According to DFT (PBEsol), Ag6CdIn (space group P4/mmm) (remark: without LO-TO splitting) has a highest-frequency Γ mode without LO–TO splitting of 161 cm^-1.
At the r²SCAN+D3(BJ)-ATM level, monoclinic Ca₂Ti₂SnO₈ (space group No. 12) (+1.5% uniaxial strain along [001]) (remark: doubtful) shows a CBM effective mass of 2.16 m₀.
At the PET-MAD-S 1.6 (machine-learned potential) level, Au2AlF5 (space group Immm) (remark: without LO-TO splitting) shows a highest-frequency Γ mode without LO–TO splitting of 629 cm^-1.
According to MACE-MPA-0 (machine-learned potential), trigonal InB₇P₆As₂ (space group No. 156) has an E_f of -0.25 eV per atom.
According to M05, zinc-blende CdO has a calculated min. direct gap of 2.210 eV. Experiment gives CdO (Fm-3m) a smallest direct gap of 2.28 eV (100 K, thermoreflectance).
According to r²SCAN+SOC, monoclinic SnMoSSe₃ (space group No. 6) (remark: doubtful: the average over energy may be far from the value at the Fermi level itself, and can even change the other way) has a D(E) averaged from about 0.2 eV below to about 0.2 eV above E_F of 0.311 states/eV per atom.
According to TM, SrGeS3 (space group Pm-3m) has a D(E) averaged from about 0.2 eV below to about 0.2 eV above E_F of 0.454 states/eV per atom.
At the v2-sregTM level, tetragonal FePd₃Ni₁₂ (space group No. 123) shows a magnetic moment per atom of 0.76 Bohr magnetons per atom.
At the DFT (r2SCAN) level, orthorhombic W₂Ru₅Ni (space group No. 38) shows a bulk modulus K of 324 GPa.
At the DFT (PBEsol) level, monoclinic CaCr₂O₅ (space group No. 11) (remark: not the ground state) shows an average Ca-site bond length (8 nearest neighbors) of 2.454 Å.
At the WC level, CsTiSe2 (space group C2/c) (-3% biaxial strain in the (100) plane, other dimensions held) shows a highest spin magnetic moment among all atomic sites of 1.033 μB.
According to DFT (r2SCAN), tetragonal ScAgCr₂O₈ (space group No. 119) has an E_f of -1.95 eV per atom.
According to PBEsol+SOC, δ-TaN (space group No. 225) has a D(E) averaged from about 0.2 eV below to about 0.2 eV above E_F of 0.404 states/eV per atom.
At the hybrid DFT (HSE06) level, tetragonal LiCd₂GaTe₄ (space group No. 121) shows a calculated min. direct gap of 2.171 eV and a hole conductivity effective mass (directional harmonic mean) of 0.310 m₀.
According to hybrid DFT (HSE06), orthorhombic TiMo₂Pt₂Al₄ (space group No. 21) (at 4 GPa) has a mean atomic volume of 14.9 Å^3/atom.
According to DFT (PBEsol), monoclinic ZnCu₂SiTe₃S (space group No. 7) has a hole conductivity effective mass (directional harmonic mean) of 0.251 m₀ and a median photon energy of the optical transitions of 3.639 eV.